DFT results

- Ti₃AlC₂ MAX phase: HSE06 hybrid DFT isotropic shear modulus 148 GPa, polycrystalline Young's modulus E 347 GPa, Poisson's ratio (polycrystalline average) 0.173, second-order elastic constant C11 406 GPa, second-order elastic constant C12 82.5 GPa, second-order elastic constant C13 72.9 GPa [measured: shear modulus 124 GPa (295 K, pulse-echo ultrasound), Young's modulus 297 GPa, Poisson's ratio 0.2 (295 K, pulse-echo ultrasound)]
- SrIn₂As₂ (P6₃/mmc): r2SCAN meta-GGA isotropic shear modulus 32.6 GPa, polycrystalline Young's modulus E 81.0 GPa, Poisson's ratio (polycrystalline average) 0.241, second-order elastic constant C11 96.0 GPa, second-order elastic constant C12 27.0 GPa, second-order elastic constant C13 31.2 GPa
- hcp Re (P6₃/mmc): r2SCAN+D4 isotropic shear modulus 183 GPa, polycrystalline Young's modulus E 476 GPa, Poisson's ratio (polycrystalline average) 0.301, second-order elastic constant C11 664 GPa, second-order elastic constant C12 303 GPa, second-order elastic constant C13 233 GPa [measured: shear modulus 180.44 GPa (hcp (A3)), Young's modulus 470 GPa (soft), Poisson's ratio 0.3 (hcp), C11 616 GPa (single crystal), C12 275.3 GPa (hexagonal, single crystal, 298 K), C13 195.9 GPa (hexagonal, single crystal, 293 K, ultrasonic)]
- Cd₂SiO₄ (Fddd): B3LYP isotropic shear modulus 42.6 GPa, polycrystalline Young's modulus E 114 GPa, Poisson's ratio (polycrystalline average) 0.334, second-order elastic constant C11 164 GPa, second-order elastic constant C12 54.1 GPa, second-order elastic constant C13 129 GPa